Calculated properties

With DFT (LDA), we obtain for C substituting for N (site 1 of 8) in GeSi5N8 in Pm (1 in 24) a substitution energy of 4.20 eV.
Calculations on the (11-20) surface of Cd2SSe in R-3m (5.9 Å film) with DFT-r2SCAN yield a density of states within about 0.2 eV of the Fermi level of 0.268 states/eV per atom.
Calculations on a substitutional Si impurity at the B site (SiB) in B₂PN in No. 115 (6.25% Si doping) with DFT-r2SCAN yield a calculated widest gap near the Fermi level of 0.244 eV and a calculated gap between filled and empty levels of 0.000 eV.
Calculations on ordered Hf₀.₇₅Ti₀.₂₅Si₂ in No. 21 with DFT-PBE yield a mean distance from Hf to its 10 nearest neighbours of 2.796 Å.
Calculations on Fe2P-type Pt₂Ge in No. 189 with DFT-r2SCAN yield a lattice constant a of 6.721 Å, a lattice constant c of 3.566 Å, a density of 16.53 g/cm³, a mean distance to the nearest neighbour of 2.484 Å and a mean distance from Pt to its 10 nearest neighbours of 2.777 Å. When it is measured, a = 6.68, c = 3.53 Å (Fe2P type).
With PBE+D3(BJ), we obtain for ordered W₀.₂₅Mo₀.₇₅S₂ in No. 187 a calculated widest gap near the Fermi level of 0.780 eV and a calculated gap between filled and empty levels of 0.780 eV.
With GFN1-xTB (tight binding), we obtain for CuPt-ordered In₀.₅Al₀.₅P an elastic constant C44 of 25.06 GPa.
With DFT-PBEsol, we obtain for a (100)-oriented surface of rutile TiO₂ (film 11.5 angstroms in thickness) a surface energy of 0.86 J/m2. Experimentally, TiO2 (rutile, P42/mnm) has a mean surface energy of 2.2 J/m² (anhydrous surface).
With DFT-PBEsol, we obtain for Ag substituting for Zn (site 2 of 5) in CdZn5O6 in P3m1 (1 in 20) a calculated gap between filled and empty levels of 0.000 eV.
With DFT-PBEsol, we obtain for a sheet of rhombohedral WS₂ (2L) (remark: doubtful) an ionization energy of 5.40 eV. In the lab, WS2 (R3m) shows an ionisation energy of 5.74 eV (film, 1 layer).
With DFT-HSE06, we obtain for a neutral vacant O site (VO) (next to 1 Zr) in ordered PbZr₀.₅Ti₀.₅O₃ in No. 6 (30-atom host supercell) a calculated widest gap near the Fermi level of 2.103 eV and a calculated gap between filled and empty levels of 1.190 eV.
With DFT-PBE, we obtain for a neutral vacant S site (Va(S)) (next to 3 V) in MoVS₄ in No. 187 (pure-element reservoirs, 24-atom supercell) (remark: doubtful: it includes the strain energy of another functional's geometry) a formation energy of 1.55 eV.
With DFT-PBE, we obtain for the (100) surface of La4N2S3 in Pnnm (6.8 Å film) (remark: doubtful: the cells may differ in a second way, such as a distortion that only some of them made, so their differences needn't come from the stated change) a distance between the film's outermost nuclei of 8.621 Å.
With PBE+D4, we obtain for a (11-20)-oriented surface of LuAlO₃ in No. 161 (film 7.9 angstroms in thickness) an ionization energy of 6.11 eV.
With mBJ, we obtain for a substitutional Ga impurity at the Si site (GaSi) (site 2 of 2) in ordered Hf₀.₅Zr₀.₅SiO₄ in No. 119 (16.7% Ga doping) a calculated widest gap near the Fermi level of 5.446 eV and a calculated gap between filled and empty levels of 0.000 eV.
With RPBE, we obtain for a (11-20)-oriented surface of Ti₂CO in No. 166 (film 4.5 angstroms in thickness) a density of states within about 0.2 eV of the Fermi level of 0.456 states/eV per atom.
With DFT-PBE, we obtain for the (10-10) surface of KAlMo2O8 in P-3m1 (4.9 Å film) a surface energy of 1.92 J/m2.
Calculations on a (100)-oriented surface of Ga₂AlAsSb₂ in No. 44 (film 4.3 angstroms in thickness) with WC yield an electron affinity of 3.96 eV.
With DFT-PBEsol, we obtain for a substitutional Pb impurity at the Li site (PbLi) in CsLiMoO₄ in No. 216 (1 of 4 replaced) a substitution energy of 4.96 eV.
With DFT-PBEsol, we obtain for SnPb₃Ge₄Si₄ in No. 1 a density of 6.073 g/cm³, a mean distance to the nearest neighbour of 2.480 Å, a lattice constant a of 7.271 Å, a lattice constant b of 7.374 Å, a lattice constant c of 7.421 Å and a mean distance from Sn to its 4 nearest neighbours of 2.825 Å.
With rVV10, we obtain for a neutral vacant Au site (VAu) in AuSb₂GaTe₅ in No. 156 (36-atom host supercell) a density of states within about 0.4 eV of the Fermi level of 0.452 states/eV per atom.
With PET-OMAD-S (machine-learned potential), we obtain for Hf₆TaC₇ in No. 12 a bulk modulus of 242 GPa.
Calculations on MgS in No. 186 with HSE06@PBE yield a calculated band gap of 4.37 eV.
With DFT-r2SCAN, we obtain for a neutral P vacancy in zinc-blende GaP in F-43m (32-atom cell) a net spin moment of the cell of 0.995 μB and a largest spin moment on one atom of 0.064 μB.